Crystal & Symmetry & Case & Theory & Remark & Result & expt. \\
\hline
Ca$_3$Ni$_4$Si$_4$ & #217 & neutral Ni-on-Si antisite (NiSi), 33-atom cell & LDA & doubtful: the average over energy may be far from the value at the Fermi level itself, and can even change the other way & density of states within about 0.4 eV of the Fermi level 0.605 states/eV per atom & - \\
YPd$_6$Ga$_4$ & #187 & substitutional Cd impurity at the Ga site (CdGa) (9-fold site), 1 in 12 & PBEsol & - & density of states within about 0.4 eV of the Fermi level 0.401 states/eV per atom & - \\
Ta3Si5C8 & Pm & - & BEEF-vdW & - & density of states within about 0.4 eV of the Fermi level 0.333 states/eV per atom & - \\
SrCaAg3 & Cmcm & - & r2SCAN & - & density of states within about 0.4 eV of the Fermi level 0.446 states/eV per atom & - \\
Ta$_7$NbN$_4$ & #156 & substitutional B impurity at the N site (BN) (site 4 of 4), 1 in 16 & HSE06 & - & density of states within about 0.4 eV of the Fermi level 0.337 states/eV per atom & - \\
TiV$_2$Ir & #216 & substitutional Hf impurity at the vanadium site (Hf$_{V}$) (next to 4 Ti and 4 V), 1 in 16 & HISS & - & density of states within about 0.4 eV of the Fermi level 0.626 states/eV per atom & - \\
RuGa & #123 & under -1.5% of biaxial strain in the (001) plane & HSE12s & - & density of states within about 0.4 eV of the Fermi level 0.606 states/eV per atom & - \\
SrMg6In6 & C2/m & neutral Mg vacancy (site 3 of 3), 26-atom cell & r²SCAN+rVV10 & - & density of states within about 0.4 eV of the Fermi level 0.393 states/eV per atom & - \\
Sr3TaAl2O9 & P-3m1 & Ba substituting for Sr (site 2 of 2), 1 in 9 & PBEsol & - & density of states within about 0.4 eV of the Fermi level 0.364 states/eV per atom & - \\
Sn$_5$Ge$_3$Si$_4$ & #6 & neutral Si-on-Sn antisite (SiSn) (site 5 of 5), 24-atom cell & MS0 & - & density of states within about 0.4 eV of the Fermi level 0.053 states/eV per atom & - \\
HfZr$_3$Se$_6$Te$_2$ & #156 & substitutional Br impurity at the Se site (BrSe) (site 2 of 6), 1 in 18 & optB88-vdW & - & density of states within about 0.4 eV of the Fermi level 0.267 states/eV per atom & - \\
TaS$_2$ & #166 & substitutional Sc impurity at the Ta site (ScTa), 14.3% Sc & HSEsol & doubtful: the cells may differ in a second way, such as a distortion that only some of them made, so their differences needn't come from the stated change & density of states within about 0.4 eV of the Fermi level 0.245 states/eV per atom & - \\
TiCu$_4$ZnAl$_2$ & #123 & substitutional Li impurity at the Zn site (LiZn), 1 in 4 & SG4 & - & density of states within about 0.4 eV of the Fermi level 0.388 states/eV per atom & - \\
YCo$_4$Al & #187 & - & r2SCAN & - & density of states within about 0.4 eV of the Fermi level 0.765 states/eV per atom; spin polarisation near the Fermi level -49.24 %; largest spin moment on one atom 1.807 μB & YCo4Al (alloy, P6/mmm): ordered moment 1.5 μB (for Co, 2 K, powder neutron diffraction) \\
AuCu5Sn6 & R-3 & - & optB88-vdW & - & density of states within about 0.4 eV of the Fermi level 0.333 states/eV per atom & - \\
Ti$_2$V$_5$W$_5$ & #156 & neutral Ti vacancy (Vac$_{Ti}$) (14-fold site), 36-atom cell & r2SCAN & - & density of states within about 0.4 eV of the Fermi level 1.134 states/eV per atom & - \\